Computed values

[HSE06] antifluorite lithium telluride, -0.5% isotropic strain within the (001) plane: mean atomic volume = 23 A^3/atom; vs measured: unstrained Li2Te (Fm-3m): volume = 22.93 Å³/atom (diffraction)
[r2SCAN] Ba4SeTe3 (Cmmm): calculated minimum direct band gap = 2.009 eV
[SCAN+rVV10] LaPdAs (I41md): ΔEf = -1.4 eV/atom
[r2SCAN] chalcopyrite CdSnAs2 (I-42d): minimum optical phonon frequency ω_min at the Γ point (imaginary modes negative) = 44.46 cm^-1, directionally averaged lattice thermal conductivity κL at 300 K = 9.116 W/(m·K), κL (⊥ c, 300 K) = 9.084 W/(m·K), lattice contribution to the c-axis thermal conductivity at 300 K = 9.181 W/(m·K), isotropic average of the lattice thermal conductivity tensor at 300 K in the absence of isotopic disorder = 9.273 W/(m·K); vs measured: thermal conductivity = 4 W/(m K) (298 K), thermal conductivity = 4 W/(m K) (chalcopyrite, 300 K), thermal conductivity = 6 W/(m K) (polycrystal, 98% dense, 295 K, less the electrons' part, steady state and laser flash)
[PBEsol] MnCoTe (F-43m), +3% uniaxial strain along [111], other dimensions held: density of states N(E) averaged over approximately EF ± 0.2 eV = 0.442 states/eV per atom, average Fermi velocity = 4.361 10⁵ m/s, spin polarisation near the Fermi level = 99.98 %, largest on-site spin moment = 3.499 μ_B, strain energy = 8.874 meV/atom, uniaxial stress (+ tensile, − compressive) = 5.676 GPa
[LDA] MnAu2 (I4/mmm), on the lattice of TiAu2: net magnetization = 1.3 Bohr magnetons per atom; vs measured: unstrained MnAu2 (tetragonal, I4/mmm): saturation moment per atom = 1.13 μB (in a saturating field, field-induced ferromagnetic state, fields up to 300 kOe, pulsed-field magnetization)
[r2SCAN] InSr2NaI2Br4 (P1): mass density = 3.728 g/cm³, mean nearest-neighbour distance = 3.074 Å, lattice parameter along the a axis = 7.780 Å, lattice parameter b = 8.083 Å, lattice parameter c = 8.275 Å, mean interatomic distance between bromine and its 4 nearest neighbouring atoms = 3.159 Å
[HSE06] W8AlC3 (P422): density of states N(E) averaged over approximately EF ± 0.4 eV = 0.408 states/eV per atom, largest normal-mode wavenumber at the simulation cell's Brillouin-zone center = 691.6 cm^-1
[PET-MAD-S 1.6+D3(BJ) (machine-learned potential)] Ba2AuAs (R-3m): ΔEf = -1.1 eV/atom
[r2SCAN] Pt2PdFe (P4/mmm), uniaxial strain ε = +0.75% along [110] (remark: without LO-TO splitting): top zone-centre optical mode = 215 cm^-1
[HSE06] Na2FrAsSe4 (I-42m), lattice fixed to that of FrNa2AsS4: calculated minimum direct band gap = 2.267 eV
[r2SCAN] YGa4N5 (I4/m), on the lattice of ScGa4N5: mean nearest-neighbour distance = 2.005 Å, average Y-site bond length (6 nearest neighbors) = 2.244 Å
[r2SCAN] In5GaP2Bi4 (C2), lattice fixed to that of In5GaAs2Bi4: density of states N(E) averaged over approximately EF ± 0.4 eV = 0.082 states/eV per atom
[r²SCAN+D3(BJ)-ATM] AlW (P4/nmm): ΔEf = -0.1 eV/atom
[RPA@r²SCAN] BiRh2Ti2As (P-4m2): ΔEf = -0.7 eV/atom
[r2SCAN] AlCo2La2 (Immm): density of states N(E) averaged over approximately EF ± 0.2 eV = 0.749 states/eV per atom
[r²SCAN+rVV10] germanium selenide (R-3m) (remark: doubtful: the gap is so narrow that the bands may be crossed or inverted): calculated E_gap = 0.1 eV; vs measured: GeSe (Pnma): band gap = 1.2 eV (optical)
[SCAN+rVV10] BiCa2Ba2Te2Br (I4/mmm): ΔEf = -1.7 eV/atom
[r2SCAN] Rh5Ag2 (I4/mmm), uniaxial [001] strain of +3%, laterally clamped: minimum optical phonon frequency ω_min at the Γ point (imaginary modes negative) = 56.28 cm^-1
[r2SCAN] K4IBrCl2F4 (Amm2), -1.5% isotropic strain within the (001) plane: lattice parameter along the a axis = 5.328 Å, lattice parameter b = 5.330 Å, mass density = 2.963 g/cm³, mean nearest-neighbour distance = 2.441 Å, minimum first-shell distance around Cl = 2.223 Å
[PBEsol] PbLi2GeTe4 (I-42m) (remark: without LO-TO splitting): top zone-centre optical mode = 346 cm^-1
[PET-OMAD-S (machine-learned potential)] Ge5Si3 (Amm2): ΔEf = 0.0 eV/atom
[PET-MAD-S 1.6 (machine-learned potential)] Sr3AsIBr2 (P4/mmm): elastic constant C44 = 16.80 GPa, VRH Poisson's ratio = 0.218, vL (polycrystal) = 3.893 km/s, transverse elastic wave velocity in the polycrystal = 2.337 km/s, Debye temperature from elastic wave velocities = 231.8 K
[HSE06] Ga2Co3Ge (Cmmm): density of states N(E) averaged over approximately EF ± 0.2 eV = 0.278 states/eV per atom, spin polarisation near the Fermi level = -4.55 %, largest on-site spin moment = 1.032 μ_B